## Cs3SiB11H2 (C2/m)
r²SCAN+rVV10 results
formation energy: -0.2 eV per atom

## weberite-type NbLa3O7 (Pnma)
DFT-HSE06 results
formation energy: -3.4 eV per atom

## K3SbS4 (Cmc21)
r²SCAN+rVV10 results
formation energy: -1.1 eV per atom

## ordered CaHg0.5Cd0.5Mo2O8 (P-4)
r²SCAN+rVV10 results
formation energy: -2.3 eV per atom

## HgIn2Se4 (mercury indium selenide) (Fd-3m)
r²SCAN+rVV10 results
formation energy: -0.6 eV per atom

## Ga3LiAs2Te2 (F-43m)
r²SCAN+rVV10 results
formation energy: -0.5 eV per atom

## ScAsO3 (P6_322)
r²SCAN+rVV10 results
formation energy: -2.6 eV per atom

## VIn5Hg2K8Te16 (Cmm2)
r²SCAN+rVV10 results
formation energy: -0.8 eV per atom

## Ga2ZnDy2O7 (Pnnm)
DFT-r2SCAN results
formation energy: -2.8 eV per atom

## W5Ge3 (P4mm)
DFT-r2SCAN results
formation energy: 0.2 eV per atom

## PbFCl-type neodymium oxychloride
r²SCAN+rVV10 results
formation energy: -3.5 eV per atom
lab value: formation enthalpy -980 kJ/mol (powder, 298 K)

## HfRh (Pmma)
DFT-r2SCAN results
formation energy: -0.9 eV per atom
lab value: HfRh (Pm-3m): formation enthalpy -192 kJ/mol (give or take 0.023)

## Cs2TiGeO5 (R3)
DFT-r2SCAN results
formation energy: -2.4 eV per atom

## Ta5NbIr4Pt2Al4Sb2 (C2)
DFT-r2SCAN results
formation energy: -0.7 eV per atom

## Zr2SiAs3 (P-4m2)
r²SCAN+rVV10 results
formation energy: -0.9 eV per atom

## Zr4N5Te (P-3m1)
DFT-r2SCAN results
formation energy: -1.6 eV per atom